Calculated properties

1. Sn2RbKS3 in R-3m: GGA-PBEsol mean atomic volume 34.4 Å3/atom
2. Mg5Sc3 in I4/mmm: r²SCAN mean atomic volume 22.9 Å3/atom
3. Sn6Ru4Sc in I-42m: PET-OMAD-S (machine-learned potential) mean atomic volume 20.3 Å3/atom
4. RaGaAs in P3m1: HSE mean atomic volume 30.5 Å3/atom
5. ordered Cd0.5Zn0.5S in Pmn21: HSE mean atomic volume 22.6 Å3/atom
6. Zn4AgCu3Hf4Mg4 in P-43m: GGA-PBEsol mean atomic volume 16.4 Å3/atom
7. ZrCa2O4 in Pbam: r2SCAN+D3(BJ)-ATM mean atomic volume 13.1 Å3/atom
8. CuCNSe in R3m: HSE mean atomic volume 20.5 Å3/atom
9. Pd4ZrHf2Si4 in Immm: GGA-PBEsol mean atomic volume 15.7 Å3/atom
10. ordered In0.25Al0.625Ga0.125Te0.5S0.5 in Cm: PET-OMAD-S+D3(BJ) (machine-learned potential) mean atomic volume 24.8 Å3/atom
11. VScYAsO8 in I-4m2: revTPSS mean atomic volume 12.7 Å3/atom
12. ordered Ta0.5Nb0.5W2 in P-3m1: GGA-PBEsol mean atomic volume 16.2 Å3/atom
13. Cr2Y2C3 in C2/m: GGA-PBEsol mean atomic volume 13.1 Å3/atom
14. PdMgSr in Pnma: r2SCAN+D3(BJ)-ATM mean atomic volume 24.5 Å3/atom
15. MgBeZnTe3 in P3m1: r²SCAN mean atomic volume 28.2 Å3/atom
16. CoPSe in Pca21: GGA-PBEsol mean atomic volume 14.0 Å3/atom
17. Rh2Cr in Cmcm: GGA-PBEsol mean atomic volume 12.7 Å3/atom
18. ordered Ga0.8Al0.2As0.2P0.8 in Imm2: GFN1-xTB (tight binding) mean atomic volume 22.5 Å3/atom
19. VTa3N3 in Fmm2: PET-OMat-S (machine-learned potential) mean atomic volume 11.5 Å3/atom
20. NiPt2Ti2ZrGe3 in Cm: MACE-MPA-0 (machine-learned potential) mean atomic volume 17.8 Å3/atom
21. Cu4Y3LaS4Te4 in P1: HSE mean atomic volume 22.2 Å3/atom
22. SnC7 in P-43m: r²SCAN mean atomic volume 8.1 Å3/atom
23. AgAu4 in C2/m: EAM (force field) (remark: doubtful) mean atomic volume 16.8 Å3/atom
24. L12 Pd3Ti in Pm-3m: PET-OMat-S (machine-learned potential) mean atomic volume 15.1 Å3/atom [observed: volume 13.94 Å³/atom (diffraction)]
25. KLi2As in Pmmn: PET-MAD-S 1.6 (machine-learned potential) mean atomic volume 23.0 Å3/atom
26. Ti2ZrS3Se3 in R3: DFT-LDA mean atomic volume 19.9 Å3/atom
27. CuCo2Sc4 in R-3m: r²SCAN mean atomic volume 17.2 Å3/atom
28. NiAs-type BaO in P63/mmc: GGA-PBEsol mean atomic volume 19.9 Å3/atom
29. Ca2CdCuO4 in Cmmm: MACE-MPA-0 (machine-learned potential) mean atomic volume 13.3 Å3/atom
30. Pb5SrTe6 in P-31m: r²SCAN mean atomic volume 35.9 Å3/atom
31. AgSnCrSe3 in Cmcm: GGA-PBEsol mean atomic volume 22.6 Å3/atom
32. Al2GaIn3P6 in Cm: PET-OMAD-S (machine-learned potential) mean atomic volume 22.7 Å3/atom